| formula | symmetry | theory | bulk elastic modulus [GPa] | experiment |
|---|---|---|---|---|
| AlSbO3 | R-3 | r2SCAN+rVV10 | 49 | - |
| LaSi2P6 | Cmc2_1 | r2SCAN | 65 | - |
| Ruddlesden-Popper ZrBa2O4 | I4/mmm | r2SCAN | 116 | - |
| BiS2 | C2/m | r2SCAN+rVV10 | 38 | bulk modulus 35.5 GPa (monoclinic high-pressure phase, powder XRD in diamond anvil cell) |
| SnHf4C3 | P6_3/mmc | r2SCAN | 184 | - |
| Hg7RuAs16 | P1 | r2SCAN+rVV10 | 38 | - |
| Sn4PtRh2 | C2/m | r2SCAN | 128 | - |
| Pb2HfZrO6 | R3 | r2SCAN | 88 | - |